Calculated properties

CuCd(SeO3)2 in P2_1/c | optB86b-vdW (remark: in its own antiferromagnetic order) | magnetic moment per atom 0.00 μB per atom
α-manganese molybdate | rev-vdW-DF2 (remark: in its own antiferromagnetic order) | magnetic moment per atom 0.00 μB per atom
spinel CdCr2Se4 in Fd-3m | r²SCAN0 | magnetic moment per atom 0.86 μB per atom [lab value: saturation moment per atom 0.8543 μB (magnetometry)]
W5Si3-type Cr5Si3 | AM05 | magnetic moment per atom 0.00 μB per atom
C14 YOs2 in P63/mmc | revTPSS | magnetic moment per atom 0.00 μB per atom
hexagonal Mn3Ge in P63/mmc | r²SCAN+rVV10 | magnetic moment per atom 0.64 μB per atom [lab value: Mn3Ge (D0_22, I4/mmm): saturation moment per atom 0.23 μB (298 K, composition Mn3.4Ge)]
tetragonal triuranium silicide | vdW-DF3-opt2 | magnetic moment per atom 0.00 μB per atom
chromium gallium carbide in P6_3/mmc | r²SCAN+D3 (remark: in its own antiferromagnetic order) | magnetic moment per atom 0.00 μB per atom
iridium | RPBE | magnetic moment per atom 0.00 μB per atom
chromium(III) oxychloride in Pmmn | revTPSS (remark: it relaxed far from the starting structure; in its own antiferromagnetic order) | magnetic moment per atom 0.00 μB per atom
linnaeite (tricobalt tetrasulfide) | revTPSS (remark: in its own antiferromagnetic order) | magnetic moment per atom 0.00 μB per atom
YMnO3 in P63cm | BEEF-vdW | magnetic moment per atom 0.27 μB per atom [lab value: YMnO3 (hexagonal, P63cm): saturation moment per atom 0.04 μB (in a saturating field, average per Mn over oxygen-deficient strained film on Al2O3 with coexisting ferromagnetic and antiferromagnetic regions, SQUID magnetometry)]
TbMnO3 in Pnma | BEEF-vdW (remark: in its own antiferromagnetic order; 4f moments left out) | magnetic moment per atom 0.00 μB per atom
CaIrO3 in Cmcm | BLYP (remark: in its own antiferromagnetic order) | magnetic moment per atom 0.00 μB per atom [lab value: saturation moment per atom 0.008 μB (polycrystal, 5 K, SQUID magnetometry)]
barium nickel fluoride in Cmc2_1 | PBE+D3 (remark: in its own antiferromagnetic order) | magnetic moment per atom 0.00 μB per atom
monoclinic CuF2 in P21/c | OFR2 (remark: in its own antiferromagnetic order) | magnetic moment per atom 0.00 μB per atom
Ni2In-type MnPtGa | rVV10 (remark: in its own antiferromagnetic order) | magnetic moment per atom 0.00 μB per atom [lab value: saturation moment per atom 1.1 μB (single crystal, 2 K, SQUID-VSM magnetometry)]
calcite-type vanadium borate | BLYP | magnetic moment per atom 0.40 μB per atom [lab value: saturation moment per atom 0.362 μB (single crystal, static magnetisation)]
TiNiSb in F-43m | revPBE | magnetic moment per atom 0.00 μB per atom
C16 Zr2Ni in I4/mcm | RPBE | magnetic moment per atom 0.00 μB per atom
AuBe5-type ZrNi5 in F-43m | r²SCAN+D4 | magnetic moment per atom 0.26 μB per atom
orthoferrite SmFeO3 in Pnma | vdW-DF2 (remark: in its own antiferromagnetic order; 4f moments left out) | magnetic moment per atom 0.00 μB per atom [lab value: saturation moment per atom 0.0082 μB (orthoferrite, in a saturating field, weak ferromagnetic moment of canted antiferromagnet)]
NaCl-type gadolinium nitride | vdW-DF3-opt2 | magnetic moment per atom 3.50 μB per atom [lab value: saturation moment per atom 3.3 μB (0 K)]
chromium(II) sulfide in C2/c | r²SCAN+D3 (remark: D3 may have made this false; in its own antiferromagnetic order) | magnetic moment per atom 0.00 μB per atom
Ca4GdO(BO3)3 in Cm | vdW-DF2 | magnetic moment per atom 0.39 μB per atom
uranium trisilicide in Pm-3m | optB86b-vdW | magnetic moment per atom 0.00 μB per atom
EuIr2Si2 in I4/mmm | r2SCAN (remark: in its own antiferromagnetic order) | magnetic moment per atom 0.00 μB per atom
calcite-type manganese carbonate | r²SCAN+U (remark: in its own antiferromagnetic order) | magnetic moment per atom 0.00 μB per atom
Fe7C3 in Pnma | PBE+D3 | magnetic moment per atom 1.16 μB per atom
LaNiO2 in P4/mmm | r²SCANh | magnetic moment per atom 0.01 μB per atom
Pd2MnSn in Fm-3m | vdW-DF3-opt2 | magnetic moment per atom 1.03 μB per atom [lab value: saturation moment per atom 1.06 μB (L2_1)]
cerium monosilicide in Pnma | BLYP | magnetic moment per atom 0.48 μB per atom [lab value: saturation moment per atom 0.875 μB (orthorhombic FeB-type, single crystal)]